## MgMoN2 [P63/mmc]
mTASK results
calculated smallest direct gap: 2.033 eV

## B1 N4 P1 Si1 [R3, #146], +1.5% biaxial strain in the (10-10) plane
r²SCAN+D4 results
calculated smallest direct gap: 5.096 eV

## Cd1 Hg2 Te4 Zn1 [P-4m2, #115]
evGW0@r²SCAN results
calculated smallest direct gap: 0.758 eV

## Al1 I6 In2 Rb1 [R3, #146]
PBEsol results
calculated smallest direct gap: 1.566 eV

## Ge1 K1 P1 [P3m1, #156]
GW (G₀W₀@HSE06) results
calculated smallest direct gap: 1.797 eV

## Cd2 Mg3 S1 Te4 [R3m, #160]
r²SCAN0 results
calculated smallest direct gap: 2.511 eV

## Be1 Mg1 S6 Zn4 [P3m1, #156], on the lattice of MgBeZn4Se6
LAK results
calculated smallest direct gap: 2.753 eV

## Ag2 Cd1 Si1 Te4 [I-42m, #121], on the lattice of Ag2CdGeTe4
WC results
remark: doubtful: the gap is so narrow that the bands may be crossed or inverted
calculated smallest direct gap: 0.129 eV

## Ba2 Ga1 O6 Ta1 [Fm-3m, #225]
evGW@r²SCAN results
calculated smallest direct gap: 6.276 eV

## Ag2 Al1 Ga1 Se2 Te2 [C2, #5]
r2SCAN results
calculated smallest direct gap: 1.198 eV

## hexagonal beta-CuCNS, +0.5% biaxial strain in the (10-10) plane
HSE06 results
calculated smallest direct gap: 3.677 eV
measured: CuCNS (rhombohedral beta-CuCNS, R3m): smallest direct gap = 3.84 eV (film, UV-vis absorption)

## Cl4 Sn1 [I-42m, #121]
HSE06+D3 results
calculated smallest direct gap: 5.093 eV